DFT results

Within HSE06@PBE, a nanosheet of ordered W₀.₅Mo₀.₅S₂ (+2% uniaxial strain along a shortest lattice vector, other dimensions held) is found to have an electron affinity χ of 3.8 eV.
orthorhombic B₅N₂P₃ [Imm2, #44] (+2% biaxial strain in the (010) plane) was studied in HSE06@PBE, where its theoretical smallest direct gap equals 1.654 eV.
Within DFT (PBEsol), wurtzite ZnS [P6₃mc, #186] (-2.4% biaxial strain in the (0001) plane) is found to have a low-frequency dielectric constant of 9. Measurements on unstrained ZnS (phase not stated) find a static permittivity of 8.3 (300 K).
rhombohedral Ge₃C [R3m, #160] was studied in GFN1-xTB (tight binding), where its θ_D from elastic constants equals 300.3 K.
cubic BP was studied in PBE+D3(BJ), where its length of lattice vector a equals 4.505 Å, its mass density equals 3.035 g/cc, its mean nearest-neighbour distance equals 1.951 Å and its minimum distance from B to any other atom equals 1.951 Å. In the lab, it shows a = 4.538 Å and a density of 2.97 g/cm³ (cubic, theoretical density).
Within DFT (PBEsol), monoclinic Ni₃IrSi₄ [Cc, #9] (+0.8% uniaxial strain along [001]) is found to have a volume per atom of 13 A^3/atom.
cubic Co₂Si [Fm3̄m, #225] (spins ferromagnetic) was studied in DFT (LDA), where its volume per atom equals 11 A^3/atom. In the lab, Co2Si (Pnma) shows a volume of 10.89 Å³/atom (diffraction).
orthorhombic VOTe [Cmmm, #65] was studied in DFT (PBE), where its ΔE_f equals -1.1 eV atom⁻¹.
hexagonal ScB₂N₃ [P6₃/mcm, #193] (on the lattice of AlB2N3) was studied in rev-vdW-DF2 (remark: without LO-TO splitting), where its highest-frequency Γ mode without LO–TO splitting equals 1432 cm-1.
Within MACE-MPA-0 (machine-learned potential), AgIn [P4mm] (started as P4mm) (remark: doubtful: it relaxed to a cell whose proportions differ from the given one's by over 8%) is found to have a ΔE_f of 0.0 eV atom⁻¹.
monoclinic WNiO₄ [P2/c, #13] (-1.5% biaxial strain in the (001) plane) was studied in DFT (r2SCAN), where its length of lattice vector a equals 4.517 Å, its lattice parameter b equals 5.578 Å, its unit cell dimension c equals 4.976 Å, its mass density equals 8.118 g/cc, its mean nearest-neighbour distance equals 1.881 Å and its shortest Ni nearest-neighbour distance equals 2.022 Å. Measurements on WNiO4 (P2/c) find a = 4.599, b = 5.664, c = 4.91 Å (powder X-ray diffraction, on the paper's own axes).
Within PET-OMat-S (machine-learned potential), orthorhombic ordered PbTi₀.₅Hf₀.₅O₃ [Pmm2, #25] (-1% biaxial strain in the (001) plane) is found to have a strain energy E_s of 1.375 meV/atom and a mean biaxial stress (tension positive) of -1.504 GPa.